r²SCAN+rVV10 gives the As2GaGeK (0001) surface in R3m (remark: may be polar) a specific surface energy of 0.6 J m⁻².

r²SCAN+rVV10 predicts that the spinel CoRh2S4 (331) surface (remark: may be polar) has a specific surface energy of 1.4 J m⁻².

r²SCAN predicts that reidite-type hafnium silicate has a maximum zone-center phonon frequency without the nonanalytic correction of 900 cm^-1, a fraction of the full-spectrum IR intensity in the strongest line between 770 and 1250 cm⁻¹ of 41 %, a maximum IR mode intensity (770–1250 cm⁻¹) of 2390 km/mol per formula unit, a summed intensity of all IR-active modes within 770–1250 cm⁻¹ per unit volume of 49.06 km/mol per Å³ and a frequency of the most intense IR-active phonon from 770 to 1250 cm⁻¹ of 852 cm^-1. As measured, HfSiO4 (I41/amd) has a highest zone-centre phonon of 1018 cm⁻¹ (Raman spectroscopy).

r²SCAN gives α-dysprosium(III) sulfide a calculated density of 6.51 g/cm3 and a formation energy with respect to competing phases of 19 meV atom⁻¹. In the lab, Dy2S3 (Pnma) shows a density of 6.5 g/cm³ (type A).

r²SCAN predicts that GdO19Ta7 in P-6c2 has a shear modulus of 53 GPa and an elastic modulus of 147 GPa.

r²SCAN predicts that Mg6TiO8 in Fm-3m has a calculated density of 3.57 g/cm3, a formation energy with respect to competing phases of 32 meV atom⁻¹ and an E_coh per atom of 5.54 eV per atom.

r²SCAN+rVV10 predicts that Pt3Te4 in P-3m1 has a bulk modulus B of 55 GPa.

HSE06+D3 gives tin thiohypodiphosphate in R-3 a formation energy from the elements of -0.4 eV per atom.